DFT results

Al2Y [I4/mmm]; r²SCAN; ΔEf: -0.3 eV/atom [experimental value: Al2Y (Fd-3m): formation enthalpy -160.4 kJ/mol (Calvet calorimetry)]